- tetragonal Ni6PtPdCo6Fe2 in #121: DFT (PBEsol) V/N 11 Å3/atom
- beta-Ge3N4(0001) surface in #176, 4.7 Å thick film: DFT (PBE) average nearest-neighbor distance 1.816 Å, extent of the slab's atomic coordinates along the surface normal 3.860 Å, shortest interatomic distance d_min 1.762 Å
- hexagonal TaSiC2(11-20) surface in #186, 4.8 Å thick film: RPBE workfunction 4.1 eV
- monoclinic MoW3Se7Te in #8, Ta at the W position (site 1 of 3), 1 out of 6: rVV10 unit-cell parameter a 27.24 Å, unit-cell parameter b 3.405 Å, unit cell dimension c 5.884 Å, mean distance between the dopant and its 6 nearest neighbours 2.657 Å, relative change in mean atomic volume 0.671 %
- rhombohedral InTe in #160, freestanding sheet, 3-layer: HSE06@PBE theoretical direct band gap 1.230 eV [expt.: InTe (P63/mmc): band gap 2.1 eV (film, 1 layer, scanning tunnelling spectroscopy)]
- 1T-TaS2 in P-3m1, Br substituting for S, 1 in 18: DFT (PBE) (remark: doubtful: it includes the strain energy of another functional's geometry) substitutional energy -0.1 eV
- monoclinic TeS2 in #5: PBE+D3(BJ) (remark: doubtful) unit-cell parameter a 7.480 Å
- monoclinic SeS2 in #5: DFT (LDA) (remark: doubtful: it relaxed to a cell whose proportions differ from the given one's by over 8%) ΔH_mix from the P3221 end members Se and S 25.24 meV atom⁻¹
- MoSi2-type PdZr2(1 0 0) surface in #139, 6.6 Å thick film: DFT (PBEsol) workfunction 3.5 eV
- triclinic Zn2InYSi2N6 in #1: r²SCAN+rVV10 (remark: doubtful: it includes the strain energy of another functional's geometry) E_f -1.0 eV per atom
- tetragonal CdZnGe2P4 in #82, In at the Cd position, 1 out of 4: MACE-MPA-0 (machine-learned potential) substitutional energy 0.2 eV
- hexagonal Pt3NaB in #191: AM05 density of states N(E) averaged over approximately E_F ± 0.4 eV 0.288 states/eV per atom
- monoclinic Mo2WTa2(0 1 0) surface in #8, 9.1 Å thick film: EAM (force field) surface energy γ 2.2 J/m2
- triclinic Al4Li9 in #2, Fe at the Al position (site 2 of 2), 1 out of 8: DFT (PBE) unit-cell parameter a 4.470 Å, unit-cell parameter b 5.312 Å, unit cell dimension c 9.604 Å, mean distance between the dopant and its 14 nearest neighbours 2.921 Å, relative change in mean atomic volume -0.780 %
- monoclinic RbCsTeSe4 in #8: SevenNet-0 (machine-learned potential) (remark: doubtful: it relaxed to a cell whose proportions differ from the given one's by over 8%) E_f -0.7 eV per atom
- orthorhombic Sc3LaN4 in #65, neutral missing N atom (next to 2 La and 4 Sc), pure-element reservoirs, 32-atom supercell: DFT (PBE) E_form 2.1 eV
- rhombohedral SnZnBr6 in #146: PBE+D3 stiffness matrix element C33 27.16 GPa, stiffness matrix element C44 6.10 GPa, Hill-averaged Poisson ratio 0.275
- NbMoCN in P63mc, (11-20) surface, 5.9 Å film: PET-MAD-S 1.6 (machine-learned potential) surface energy γ 2.9 J/m2
- orthorhombic AuPb3Ag3Sb in #25, Bi at the Sb position, 1 out of 4: DFT (PBEsol) density of states N(E) averaged over approximately E_F ± 0.4 eV 0.407 states/eV per atom
- Ti2HfCN2 in I4/mmm: DFT (PBE) compression modulus 257 GPa
- Hf4AlN3 in P63/mmc: SCAN density of states N(E) averaged over approximately E_F ± 0.4 eV 0.209 states/eV per atom
- CsCl-type AlIr(1 1 0) surface, 6.3 Å thick film: PET-OMAD-S (machine-learned potential) surface energy γ 2.1 J/m2
- TiO2(B) in #12: DFT (PBE) E_f -3.1 eV per atom [expt.: TiO2 (phase not stated): formation enthalpy -940 kJ/mol (298 K)]
- ScAlO3 in R3m: DFT (PBEsol) V/N 10 Å3/atom [expt.: ScAlO3 (Pnma): volume 9.30 Å³/atom (283 K, diffraction)]